Calculated properties

compound  space group  case  expt.  method  remark  V/N [Å^3/atom]
LuIr2  Fd-3m  -  volume = 17.30 Å³/atom (diffraction)  SevenNet-l3i5 (machine-learned potential)  -  17.7
CaAg₂Se₂  P-3m1  -  -  HSEsol  -  22.4
AlB₃NAs₃  Pm  -  -  GGA-PBEsol  -  13.8
Ag₂CuIn  F-43m  -  -  r²SCAN  -  17.0
ZrTi₂Pd  P4/mmm  -  -  EAM (force field)  doubtful: it relaxed to a cell whose proportions differ from the given one's by over 8%  18.5
MgLaZnIn₂  I4mm  -  -  HSE  -  24.5
Ti₂Zn  P-62m  -  -  optPBE-vdW  -  16.4
La₃FeBi  R3m  under biaxial strain of -2% in the (0001) plane  -  GGA-PBEsol  -  27.3
PdAu2Sn4  R-3m  +3% uniaxial strain along [0001]  -  HSE  -  23.2
Cd5STe4  R3m  -0.8% uniaxial strain along [1-100]  -  CHGNet 0.3.0 (machine-learned potential)  -  34.1
HfZr₂Pt₃Zn₃  Amm2  -  -  HSE  -  17.3
Hf₂InC MAX phase  -  -  -  TPSS  -  17.5